Computed values

r²SCAN gives calcite-type zinc carbonate ((0001) in-plane biaxial strain of +1.6%) (remark: without LO-TO splitting) a highest Γ-point phonon frequency of 1401 cm-1. When unstrained ZnCO3 (R-3c) is measured, the highest zone-centre phonon is 1408 cm⁻¹ (powder, Raman).
SevenNet-l3i5 (machine-learned potential) predicts that VCoSi (space group F-43m) (-1% biaxial strain in the (001) plane) has an average volume per atom of 13.4 Å3/atom. Experiment gives unstrained VCoSi (Pnma) a volume of 12.23 Å³/atom (293 K, diffraction).
r²SCAN predicts that tetragonal manganese iridium nitride (Mn₃IrN) (space group P-4m2) has a DOS within ~0.4 eV of EF of 0.416 states/eV per atom and a maximum spin magnetic moment on a single atom of 3.357 μB.
PET-OMat-S (machine-learned potential) predicts that cubic PbTiO3 (space group Pm-3m) (at 4 GPa) has a min. optical phonon freq. at Γ (imag. as negative) of -164.2 cm-1.
LDA predicts that monoclinic palladium platinum cobalt oxide (PdPtCo₂O₄) (space group C2/m) ((010) in-plane biaxial strain of +1%) has a calculated electronic band gap of 0.00 eV.
PBEsol predicts that tetragonal lead bismuth vanadium oxide (Pb₂BiVO₆) (space group P4/mmm) (remark: not the ground state) has an average volume per atom of 14.0 Å3/atom. Experiment gives Pb2BiVO6 (Pc) a volume of 16.36 Å³/atom (diffraction).
PBEsol predicts that rhombohedral ordered Cd₀.₈Zn₀.₂S₀.₆Se₀.₄ (space group R3m) has an electron band mass of 0.08 m_e.
r2SCAN+rVV10 predicts that orthorhombic hafnium niobium nitride (Hf₂NbN₃) (space group Cmcm) (remark: doubtful: it includes the strain energy of another functional's geometry) has an energy per atom referenced to the I4/mmm atomic arrangement of 8.673 meV per atom.